Calculated properties

crystal & symmetry & system & functional & remark & bulk modulus B [GPa] & experimental value \\
\hline
hexagonal diamond elemental tin & P6_3/mmc & - & r²SCAN & - & 43 & Sn (I41/amd): bulk modulus 58.2 GPa (cast) \\
RuWO5 & Amm2 & - & PET-OMat-S (machine-learned potential) & - & 186 & - \\
TaCrN2 & P-6m2 & - & PET-OMat-S (machine-learned potential) & not the ground state & 266 & - \\
tetragonal ordered Cd0.5Zn0.5Te & P-4m2 & - & GGA-PBEsol & - & 46 & - \\
hexagonal InO2Ta & P-6m2 & - & SevenNet-0 (machine-learned potential) & - & 116 & - \\
trigonal Ge7Sn5 & P3 & - & PET-OMat-S (machine-learned potential) & - & 47 & - \\
trigonal AlIn2P3 & P3m1 & fixed In2AlAs3 cell & PET-OMAD-S+D3(BJ) (machine-learned potential) & - & 46 & - \\
trigonal ordered Ga0.5Al0.5As & P3m1 & - & GGA-PBE & - & 63 & - \\
MgSiN2 & P3m1 & - & PET-MAD-S 1.6 (machine-learned potential) & - & 156 & MgSiN2 (Pna21): bulk modulus 184 GPa (powder) \\
BaCa2As2 & P-3m1 & - & DFT-LDA & - & 42 & - \\
tetragonal FeMn2Ni & P4/mmm & - & MACE-MPA-0 (machine-learned potential) & - & 131 & - \\
trigonal ordered InP0.5As0.5 & P3m1 & - & GGA-PBE & - & 53 & - \\